Computed values

According to SCAN, In6PAs2Sb3 in Pm has a calculated band-gap energy of 0.00 eV.

At the SevenNet-0 (machine-learned potential) level, anatase-type ZrO2 in I41/amd shows an energy relative to the fluorite phase of -48.03 meV atom⁻¹.

According to DFT (r2SCAN), cubic lithium zinc nitride in No. 215 (remark: doubtful: it includes the strain energy of another functional's geometry) has a relative energy E_rel (reference: F-43m ordering) of 65.79 meV atom⁻¹.

At the DFT (LDA) level, NaCl-type lanthanum monoselenide shows a DOS near EF (about ±0.2 eV) of 0.608 states/eV per atom and a mean Fermi velocity ⟨vF⟩ of 6.704 10⁵ m/s.

According to DFT (PBE), Al3PAsSb in Cm (+1.5% biaxial strain in the (001) plane) has a strain-induced change in total energy of 4.068 meV atom⁻¹ and a ⟨σ∥⟩ (tension positive) of 1.735 GPa.

At the GFN1-xTB (tight binding) level, indium arsenide (+2.4% biaxial strain in the (111) plane) shows a lowest optical-branch frequency at the BZ center (negative for an imaginary mode) of 215.9 cm-1.

According to PW91, tetragonal Cs2 I6 Pb1 Sn1 in No. 123 has a hole conductivity effective mass (directional harmonic mean) of 0.061 m₀.

According to GFN1-xTB (tight binding), rock-salt SiC in Fm-3m has a polycrystalline shear modulus in the Voigt-Reuss-Hill approximation of 203.2 GPa, a Young's modulus (Voigt–Reuss–Hill average) of 475.1 GPa, a C11 of 448.3 GPa, a C12 of 135.0 GPa and a C44 of 241.8 GPa. As measured, SiC (phase not stated) has a shear modulus of 168 GPa (298 K) and a Young's modulus of 400 GPa (fiber).

According to PBE+D3(BJ), trigonal Mo1 Re1 S3 Se1 in No. 156 (+1% biaxial strain in the (0001) plane) has a lattice strain perpendicular to the (0001) planes of -0.842 %.

At the DFT (LDA) level, C54-titanium disilicide (+1.2% uniaxial strain along [100]) shows a cell parameter a of 4.792 Å, a unit-cell edge length b of 8.128 Å, a c lattice constant of 8.425 Å, a ρ_calc of 4.212 g/cm³, a mean NN distance of 2.512 Å and a minimum first-shell coordination distance d_min of Si of 2.507 Å. When TiSi2 (Fddd) is measured, a = 4.8, b = 8.268, c = 8.552 Å (diffraction, on the paper's own axes). When unstrained TiSi2 (orthorhombic, Fddd) is measured, the density is 4 g/cm³.

According to DFT (LDA), γ-Zn3P2O8 has a calculated direct gap Eg,dir of 3.953 eV.

According to PBE+U, groutite (HMnO2) (started as Pnma) (remark: not the ground state) has a maximum atom-resolved spin moment of 3.845 μB.

According to AM05, tetragonal Ca1 O9 Sr2 Ti3 in No. 123 (at 4.5 GPa) has an electron band mass of 0.51 m₀.

According to PET-OMat-S (machine-learned potential), monoclinic B4 Fe5 Mn5 Si2 in No. 8 (-3% biaxial strain in the (001) plane) has a strain-induced change in total energy of 21.65 meV atom⁻¹ and a ⟨σ∥⟩ (tension positive) of -11.95 GPa.

According to DFT (PBE), orthorhombic O5 Sb1 Ta1 in No. 63 (remark: without LO-TO splitting) has an ω_max(Γ) of 917 cm-1.

At the PBE+U level, triclinic Ag1 Co2 O8 V3 in No. 2 shows a cell parameter a of 6.015 Å, a unit-cell edge length b of 6.053 Å and a c lattice constant of 6.057 Å.